* TiNb2Ta2N5 (P3m1): PBEsol elastic constant C33 816.9 GPa, elastic constant C44 199.4 GPa, Poisson's ratio (Hill average) 0.229, longitudinal speed of sound in a polycrystal 7.687 km/s, transverse speed of sound in a polycrystal 4.560 km/s, elastic Debye temperature 688.2 K
* RbIrF6 (rubidium hexafluoroiridate(V)) (R-3m): mTASK net magnetic moment 0.2 μB/atom
* KBiO2 (C2/c): revM06 calculated band gap 4.5 eV
* PbSnO3 (C2/m): PBEsol volume 15 Å³/atom; vs expt.: PbSnO3 (Fd-3m): volume = 15.39 Å³/atom (diffraction)
* La4As (Pm-3m): SevenNet-0 (machine-learned potential) (remark: without LO-TO splitting) highest zone-center phonon frequency 163 cm-1
* Ti3S (R-3c): PBEsol (remark: without LO-TO splitting) highest zone-center phonon frequency 512 cm-1
* Ta6O (C2/m), -1.2% biaxial strain in the (001) plane: PBEsol lowest optical phonon at the zone centre (negative if imaginary) 91.34 cm⁻¹
* MgCd2S2Se (Imm2): HSE06 calculated smallest direct gap 2.442 eV
* La2Rh4NiPdB2 (I4/mmm): r2SCAN density of states within about 0.2 eV of the Fermi level 0.163 states/eV per atom
* Sc2GaN3 (C2/c): PBEsol (remark: without LO-TO splitting) highest zone-center phonon frequency 647 cm-1
* InGa3Al3P7 (R3m): r²SCAN-L (remark: doubtful: it includes the strain energy of another functional's geometry) formation energy -0.6 eV/atom
* HfZrGe2O8 (Cmmm): PET-MAD-S 1.6 (machine-learned potential) volume 11 Å³/atom
* chalcopyrite cadmium silicon arsenide (I-42d): PET-OMat-S (machine-learned potential) volume 25 Å³/atom
* AuCu (R-3m): optPBE-vdW resistivity times mean free path, ρλ (in the basal plane) 8.068 10⁻¹⁶ Ω m², resistivity times mean free path, ρλ (along c) 8.710 10⁻¹⁶ Ω m²
* Cs4AuBr2Cl (P2/m): r2SCAN volume 47 Å³/atom
* AlB2P2As (Imm2), +1% biaxial strain in the (100) plane: r2SCAN lowest optical phonon at the zone centre (negative if imaginary) 129.5 cm⁻¹
* BaYS2F (P4/mmm): LDA calculated band gap 1.6 eV
* BiOF (bismuth oxyfluoride) (R-3m): HSE06 lattice constant a 3.983 Å, lattice constant c 20.43 Å, density 8.662 g/cm³, mean distance to the nearest neighbour 2.302 Å; vs expt.: BiOF (zavaritskite, P4/nmm): density = 9.21 g/cm³ (from X-ray cell)
* TaAuAl (I4mm): r2SCAN density of states within about 0.2 eV of the Fermi level 0.504 states/eV per atom, mean Fermi velocity 4.321 10⁵ m/s, Drude plasma energy (mean over directions) 4.336 eV, Drude plasma energy (in the basal plane) 4.802 eV, Drude plasma energy (along c) 3.206 eV, resistivity times mean free path, ρλ (mean over directions) 13.02 10⁻¹⁶ Ω m²
* Pb2PtSeS2 (C2/c): vdW-DF-cx volume 23 Å³/atom
* HfRu2Ga (P4/mmm): optB88-vdW calculated band gap 0.0 eV
* MnAuNi (I4mm): PBEsol (remark: not the ground state; without LO-TO splitting) highest zone-center phonon frequency 232 cm-1
* Ca4O3S (I-42m), at 12 GPa: r2SCAN (remark: without LO-TO splitting) highest zone-center phonon frequency 490 cm-1
* L12 Pt3Sn (Pm-3m), +2% biaxial strain in the (001) plane, other dimensions held: r2SCAN mean distance to the nearest neighbour 2.875 Å, shortest distance from Pt to its first shell of neighbours 2.875 Å, longest distance from Pt to its first shell of neighbours 2.903 Å
* F (P63/m), at 2 GPa: CHGNet 0.3.0+D3(BJ) (machine-learned potential) (remark: doubtful: it relaxed to a cell whose proportions differ from the given one's by over 8%) lowest optical phonon at the zone centre (negative if imaginary) 89.01 cm⁻¹
* AlN (Fm-3m), +2.4% biaxial strain in the (001) plane: HSE06 calculated smallest direct gap 6.686 eV; vs expt.: AlN (F-43m): smallest direct gap = 5.93 eV (film, spectroscopic ellipsometry)
* PbS (lead sulfide) (P21/m), at 1.5 GPa: HSE06 calculated band gap 1.2 eV; vs expt.: PbS (phase not stated) at ambient pressure: band gap = 0.41 eV (bulk value)
* ordered PdNi2Zn0.5Cd2.5 (I4/mmm), at 4.5 GPa: HSE12s volume 15 Å³/atom
* Ba3In3Ge2SbO14 (P321): PBEsol bulk modulus 87 GPa
* BaPBiO6 (P312): HSE06 (remark: doubtful) hole mass (harmonic mean over directions) 5.604 m_e
* BeGeSb2 (I-42d): r2SCAN elastic constant C33 100.2 GPa, elastic constant C44 49.63 GPa, Poisson's ratio (Hill average) 0.214, longitudinal speed of sound in a polycrystal 4.622 km/s, transverse speed of sound in a polycrystal 2.789 km/s, elastic Debye temperature 312.0 K
* ordered Ga0.25Al0.25In0.5Sb0.25As0.75 (Pmm2): r²SCAN+D3(BJ) mean electron effective mass 0.05 m_e